compound & space group & system & method & remark & result & expt. \\
\hline
WTiC2 & Pmm2, #25 & - & LDA & - & density of states within about 0.4 eV of the Fermi energy 0.761 states/eV per atom & - \\
SiSbTe3 & R-3 & sheet, 4 layers & r²SCAN+rVV10 & - & cleavage energy E_cl 0.31 J m⁻² & - \\
RhAuCu2 & P4/mmm & (110) surface, 7.8 Å film & PBEsol & - & surface energy per unit area 1.80 J m⁻² & - \\
Zr4RhGa & I422, #97 & neutral Rh vacancy defect (Vac_Rh), 24-atom cell, from the pure elements & TM & doubtful: it includes the strain energy of another functional's geometry & E_f 2.69 eV & - \\
Ba2VS4 & I4/mmm, #139 & - & PBEsol & - & lowest optical phonon frequency at Γ (imaginary shown as negative) 71.01 cm-1 & - \\
ZrTiO4(110) slab & I41md, #109 & 4.7 Å film & r²SCAN & - & surface energy per unit area 1.00 J m⁻² & - \\
Gd3CoAlS7 & P63 & neutral S vacancy (site 3 of 3), 24-atom cell, from the pure elements & PBEsol & - & E_f 2.42 eV & - \\
Ta2Nb2Mn & I4/mmm, #139 & - & PBEsol & - & density of states within about 0.2 eV of the Fermi energy 0.782 states/eV per atom; isotropic shear modulus μ (Hill approximation) 71.70 GPa; VRH-averaged elastic modulus E 193.3 GPa; single-crystal elastic constant C11 342.3 GPa; single-crystal elastic constant C12 155.5 GPa; single-crystal elastic constant C13 148.0 GPa & - \\
β-MoB2 & R-3m, #166 & Zn on the Mo site (Zn_Mo), 1 in 8 & r²SCAN & - & substitutional energy 2.84 eV & - \\
Ti2GeN & R-3m & neutral Ge vacancy, 28-atom cell & optB88-vdW & - & density of states within about 0.4 eV of the Fermi energy 0.648 states/eV per atom & - \\
Ag2Ga2SSe3(100) slab & C2, #5 & 10.9 Å film & GAM & - & electron affinity 4.53 eV & - \\
In2Ga2S5Se & C2, #5 & - & r²SCAN & - & formation energy -0.65 eV per atom & - \\
chalcopyrite CuGaS2 & - & Na on the Ga site (Na_Ga), 1 in 8 & ωB97X & doubtful: the run may have ended in a false, metastable or unconverged electronic or spin state & computed largest spacing between adjacent energy levels near the Fermi level 2.823 eV; computed HOMO-LUMO gap 0.000 eV; cell spin magnetic moment 0.250 μB; largest on-site spin moment 0.075 μB & undoped CuGaS2 (I-42d): band gap 2.5 eV (10 K, free-exciton photoluminescence) \\
Ge4SeTe3 & Cm, #8 & Sb on the Te site (Sb_Te) (site 2 of 2), 1 in 9 & PBEsol & - & substitutional energy 0.56 eV & - \\
V4MoAl & P4/mmm & neutral V-on-Al antisite, 24-atom cell & r²SCAN & - & density of states within about 0.4 eV of the Fermi energy 1.023 states/eV per atom & - \\
Fe4B3 & C2/c, #15 & - & r²SCAN & - & density of states within about 0.4 eV of the Fermi energy 0.474 states/eV per atom; spin polarization near E_F -27.86 %; largest on-site spin moment 2.225 μB & - \\
Ca3Ag2(100) slab & P4/mbm, #127 & 12.0 Å film & PBEsol & - & density of states within about 0.2 eV of the Fermi energy 0.653 states/eV per atom & - \\
MgY3Zn4 & R-3m, #166 & neutral Y antisite on the Zn site (Y_Zn) (14-fold site), 32-atom cell & LDA & - & density of states within about 0.4 eV of the Fermi energy 0.737 states/eV per atom & - \\
Ba3LaS4 & P2/c & (010) surface, 8.7 Å film & HISS & - & density of states within about 0.2 eV of the Fermi energy 0.472 states/eV per atom & - \\
SrNiSi(001) slab & P213, #198 & 9.4 Å film & r²SCAN & - & computed band gap 0.00 eV & - \\
CrFeRh4Ga2 & P4/mmm, #123 & - & r²SCAN & - & unit-cell edge length a 4.258 angstrom; lattice parameter c 5.959 angstrom & - \\
Ta4WTiC6 & P3m1, #156 & Nb on the Ta site (Nb_Ta) (site 2 of 4), 1 in 16 & r²SCAN & doubtful: the cells may differ in a second way, such as a distortion that only some of them made, so their differences needn't come from the stated change & unit-cell edge length a 3.131 angstrom; lattice parameter c 15.34 angstrom; volume change per atom 0.189 % & - \\
Y3GeTe2 & Immm, #71 & neutral Y vacancy defect (Vac_Y) (site 2 of 2), 30-atom cell & SOGGA & - & density of states within about 0.4 eV of the Fermi energy 0.261 states/eV per atom & - \\
VRuCoSi3 & R3m, #160 & Cu on the Ru site (Cu_Ru), 1 in 4 & r²SCAN+SOC & - & density of states within about 0.4 eV of the Fermi energy 0.542 states/eV per atom & - \\
AgGaSe2O8 & C2/m, #12 & neutral Ag antisite on the Ga site (Ag_Ga), 48-atom cell, from the pure elements & HSE06 & doubtful: it includes the strain energy of another functional's geometry & E_f 6.65 eV & - \\
CuBS2 & I-42d & Ta substituting for Cu, 1 in 8 & HSE06 & - & computed largest spacing between adjacent energy levels near the Fermi level 1.440 eV; computed HOMO-LUMO gap 0.576 eV & CuBS2 (I-42d): optical gap 3.61 eV (at an unstated temperature, by diffuse reflectance, on a powder) \\
CaLa2Ag6(10-10) slab & P6/mmm, #191 & 21.4 Å film & r²SCAN+SOC & - & density of states within about 0.2 eV of the Fermi energy 0.669 states/eV per atom & - \\
Hf3Si2 & P4/mbm & Ru substituting for Hf (4-fold site), 1 in 24 & vdW-DF-C09 & doubtful: it includes the strain energy of another functional's geometry & substitutional energy 0.44 eV & - \\
HfTaNb2C4(11-20) slab & R3m, #160 & 7.9 Å film & PBEsol & - & surface energy per unit area 3.57 J m⁻² & - \\
Ta3Nb2V2N7 & P3m1, #156 & W on the Ta site (W_Ta) (site 2 of 3), 16.7% W & r²SCAN & - & unit-cell edge length a 2.892 angstrom; lattice parameter c 19.64 angstrom; average bond length at the dopant site (6 nearest neighbors) 2.156 angstrom; volume change per atom -0.468 % & - \\
Sc3PtAu2In3 & P31m, #157 & Mg on the In site (Mg_In), 1 in 9 & HSE06 & - & substitutional energy 0.46 eV & - \\
Sc2SbTe & R3m & (11-20) surface, 8.1 Å film & HSEsol & - & computed band gap 0.00 eV & - \\